First-principles data

crystal	space group	system	expt.	method	remark	result
In2AlN3	Cmc2_1, No. 36	biaxially strained by +2% in the (001) plane	-	DFT-LDA	-	theoretical band gap 0.48 eV
TiAsCl	P3m1, No. 156	biaxially strained by +1% in the (0001) plane	-	GW (G0W0@PBE)	-	theoretical band gap 0.97 eV
A-type Y2O3	P-3m1	-	Y2O3 (cubic, Ia-3): band gap 5.6 eV	r2SCAN meta-GGA	-	theoretical smallest direct gap 5.269 eV
TiNb2CN2	I4mm, No. 107	-	-	r2SCAN meta-GGA	-	density of states within about 0.2 eV of the Fermi level 0.385 states/eV per atom
Na2TaNbO6	R3, No. 146	-	-	r2SCAN meta-GGA	-	electron effective mass 0.76 m_e
NiPdGe2Co4O8	C2/m, No. 12	-	-	DFT (PBE)	-	mean distance from the Ge site to its 2 nearest neighbours 2.060 Å
GaAl2As3	I-4m2, No. 119	biaxially strained by -1% in the (001) plane	-	r2SCAN meta-GGA	-	theoretical smallest direct gap 1.665 eV
B2O3-I	-	-	-	DFT (PBEsol)	without LO-TO splitting	highest zone-center phonon 1452 cm-1
PbCdSSe	Pmm2, No. 25	-	-	r2SCAN meta-GGA	-	density of states within about 0.2 eV of the Fermi level 0.063 states/eV per atom
Ba3ZrTi2O9	Pmm2	-	-	r2SCAN meta-GGA	-	electron effective mass 0.82 m_e
Sc2O2Te	I4/mmm, No. 139	-	-	r2SCAN meta-GGA	-	hole mass (harmonic mean over directions) 0.388 m_e
MgZn3O4	Cm, No. 8	biaxially strained by -1.2% in the (100) plane	Mg0.25Zn0.75O (alloy, wurtzite, P63mc): band gap 3.8 eV (film, 300 K, optical absorption)	DFT-LDA	-	theoretical band gap 1.28 eV
CoMnNiO4	Imma, No. 74	-	-	PBE+U	-	formation energy -1.57 eV/atom
AuInS2	P3m1, No. 156	-	-	DFT (PBEsol)	without LO-TO splitting	highest zone-center phonon 291 cm-1
Ga4PAs2Sb	Cm	on the lattice of In4PAs2Sb	-	DFT (PBEsol)	without LO-TO splitting	highest zone-center phonon 261 cm-1
TiNbCo4	F-43m, No. 216	biaxially strained by -3% in the (110) plane	-	DFT (PBEsol)	-	volume 11.5 Å³/atom
CsPbCl3	R3m, No. 160	biaxially strained by -0.5% in the (0001) plane	-	GW (G0W0@PBE)	-	theoretical band gap 3.17 eV
MnFeNi6	P4/mmm, No. 123	biaxially strained by +1% in the (001) plane	-	MEAM (force field)	-	volume 11.4 Å³/atom
hcp Cu	-	biaxially strained by -1.6% in the (0001) plane	unstrained Cu (phase not stated): band gap 0 eV (a metal, no gap)	r²SCAN+rVV10	-	theoretical band gap 0.00 eV
CaMgPt6O8	Pm-3	-	-	MACE-MPA-0 (machine-learned potential)	-	formation energy -1.08 eV/atom
ZrTiN2	Cmmm, No. 65	biaxially strained by -0.5% in the (010) plane	-	r2SCAN meta-GGA	-	lattice constant a 8.833 Å; lattice constant b 12.56 Å; lattice constant c 3.112 Å; density 6.427 g/cm³; mean distance to the nearest neighbour 2.158 Å; shortest distance from Ti to its first shell of neighbours 2.106 Å
PtNi3Si4	Cmc2_1, No. 36	-1.6% strain applied along the [010] axis	-	DFT (PBE)	-	volume 13.0 Å³/atom
Co2RuSi	Fm-3m, No. 225	-	-	MACE-MPA-0 (machine-learned potential)	-	volume 11.9 Å³/atom
K2TaNbO6	P4/mmm, No. 123	+5.4% [001]/[100] shear strain	-	DFT (PBEsol)	doubtful	electron effective mass 0.40 m_e